Computed values

Calculations on CrSiTe3 (R-3) with PBE0 yield a total magnetic moment per atom of 0.6 Bohr magnetons per atom. Experimentally, it has a saturation moment per atom of 0.56 μB (single crystal, 2 K, vibrating sample magnetometry). With AM05, we obtain for CaCo2AsP (I4mm) a total magnetic moment per atom of 0.2 Bohr magnetons per atom. With OFR2, we obtain for FeCo3B4 (Pm) (-1.5% uniaxial strain along [010]) a total magnetic moment per atom of 0.1 Bohr magnetons per atom. With hybrid DFT (HSE06), we obtain for SrFeRuO6 (P312) (remark: doubtful) a total magnetic moment per atom of 0.0 Bohr magnetons per atom. Calculations on Ni6AgAu (P4/mmm) (spins ferromagnetic) with DFT (PBEsol) yield a total magnetic moment per atom of 0.4 Bohr magnetons per atom. With HSEsol, we obtain for WRuCoAl (Pmmm) a total magnetic moment per atom of 0.5 Bohr magnetons per atom. Calculations on Ni2CoPb (F-43m) with DFT-LDA yield a total magnetic moment per atom of 0.1 Bohr magnetons per atom. Calculations on Fe4NiGa5 (P4/mmm) with rev-vdW-DF2 yield a total magnetic moment per atom of 0.2 Bohr magnetons per atom. With DFT (PBEsol), we obtain for Ti3Cr5 (Im-3m) (on the lattice of V3Cr5) a total magnetic moment per atom of 0.0 Bohr magnetons per atom. Calculations on Fe7RhNi2 (P3m1) with PBEsol+SOC (remark: doubtful) yield a total magnetic moment per atom of 0.5 Bohr magnetons per atom. Calculations on USiS (P4/nmm) (+1.6% biaxial strain in the (001) plane) with DFT (r2SCAN) yield a total magnetic moment per atom of 0.7 Bohr magnetons per atom. Calculations on MnCo3Pt2Ni2 (P-4m2) with r²SCAN+rVV10 yield a total magnetic moment per atom of 1.4 Bohr magnetons per atom. With DFT (r2SCAN), we obtain for MnFe4Co3 (Pmm2) a total magnetic moment per atom of 2.3 Bohr magnetons per atom. Calculations on Cu2NiMoO6 (R3) with DFT (r2SCAN) yield a total magnetic moment per atom of 0.4 Bohr magnetons per atom. With hybrid DFT (HSE06), we obtain for InRuO3 (Pnma) a total magnetic moment per atom of 0.2 Bohr magnetons per atom. With DFT (PBEsol), we obtain for BaLuCuFeO5 (P4mm) (+0.75% uniaxial strain along [110]) (remark: not the ground state) a total magnetic moment per atom of 0.5 Bohr magnetons per atom. Calculations on Mn2FeIr2CoGa2 (P-4m2) with DFT-LDA yield a total magnetic moment per atom of 0.9 Bohr magnetons per atom. Calculations on FeCo2Ga4 (I4/mmm) (+2.4% biaxial strain in the (001) plane, other dimensions held) with DFT (r2SCAN) (remark: doubtful) yield a total magnetic moment per atom of 0.0 Bohr magnetons per atom. With SCAN+rVV10, we obtain for CdCl2-type CoCl2 a total magnetic moment per atom of 1.0 Bohr magnetons per atom. With DFT (PBEsol), we obtain for Nb2MoNi (Fm-3m) (on the lattice of Nb2MoRu) a total magnetic moment per atom of 0.0 Bohr magnetons per atom. With DFT-LDA, we obtain for Fe3PtNi2 (Pmma) a total magnetic moment per atom of 1.6 Bohr magnetons per atom. With DFT-LDA, we obtain for CaCu2Zn3O6 (P31m) a total magnetic moment per atom of 0.2 Bohr magnetons per atom. Calculations on BaMoPO6 (P312) with vdW-DF-cx yield a total magnetic moment per atom of 0.1 Bohr magnetons per atom. Calculations on CsKVF2Br4 (I-4m2) with hybrid DFT (HSE06) yield a total magnetic moment per atom of 0.1 Bohr magnetons per atom.